| formula | space group | case | theory | remark | atomic volume [A^3/atom] | expt. |
|---|---|---|---|---|---|---|
| K2CaPbO4 | P2/m, no. 10 | - | SevenNet-l3i5 (machine-learned potential) | - | 16.4 | - |
| Ga3Al2N2Sb3 | I-4m2, no. 119 | - | PBEsol | - | 19.9 | - |
| Pd | - | [111] axis strained uniaxially by +1.6% | rSCAN | - | 15.0 | unstrained Pd (Fm-3m): volume 14.75 Å³/atom (diffraction) |
| Ag2ZnBr4 | I-4 | - | r2SCANh | - | 29.5 | - |
| ZnSiO3 | R3c, no. 161 | - | r2SCAN+D3(BJ)-ATM | - | 8.3 | ZnSiO3 (C2/c): volume 11.05 Å³/atom (diffraction) |
| Na4SSe | R-3m | - | r²SCAN | - | 24.3 | - |
| IrPt2Pd | P4/mmm | - | r2SCAN-L | - | 15.3 | - |
| PdTl2F6 | Fm-3m, no. 225 | [110] axis strained uniaxially by -1.5% | LDA | - | 15.4 | - |
| MgHf2Pd3 | P4/mmm, no. 123 | - | PET-OMat-S (machine-learned potential) | - | 18.0 | - |
| Mg2Sc2MoWO8 | C2/m | - | HISS | not the ground state; doubtful: the cells may be in different spin or electronic states, so their differences needn't come from the stated change | 11.7 | - |
| NaAg2TlCl6 | R3 | - | r²SCAN | - | 25.0 | - |
| CdHg4SSeTe3 | Cm, no. 8 | - | optPBE-vdW | - | 33.7 | - |
| In2GeTe | I-42d | +0.8% biaxial strain in the (001) plane | vdW-DF-cx | - | 33.6 | - |
| Sb4SeTe5 | C2/m, no. 12 | - | r²SCAN | - | 34.0 | - |
| Nb4S3Se2Te3 | P3m1 | - | r2SCAN+rVV10 | - | 23.1 | - |
| TiCu3 | Pm-3m, no. 221 | - | HSE12s | doubtful | 14.0 | - |
| Ti2ZnN | P63/mmc | - | TM | - | 12.9 | - |
| NaTaF6 | Fm-3m, no. 225 | - | PBEsol | - | 18.5 | - |
| cubic Ni4N | - | +1.2% (001) biaxial strain | PBEsol | - | 10.1 | - |
| ZrCuGa5 | P4/mmm | - | LDA | - | 16.0 | - |
| SiSe2O6 | P21/c, no. 14 | - | r2SCAN+D3(BJ) | - | 12.9 | - |
| Zr2CdN | Cmcm, no. 63 | - | optB88-vdW | - | 17.2 | - |
| Zr2InN | P63/mmc | -1.5% biaxial strain in the (0001) plane | PBEsol | - | 16.7 | - |
| AuGaO2 | R-3m, no. 166 | under 20 GPa | r²SCAN | - | 11.0 | - |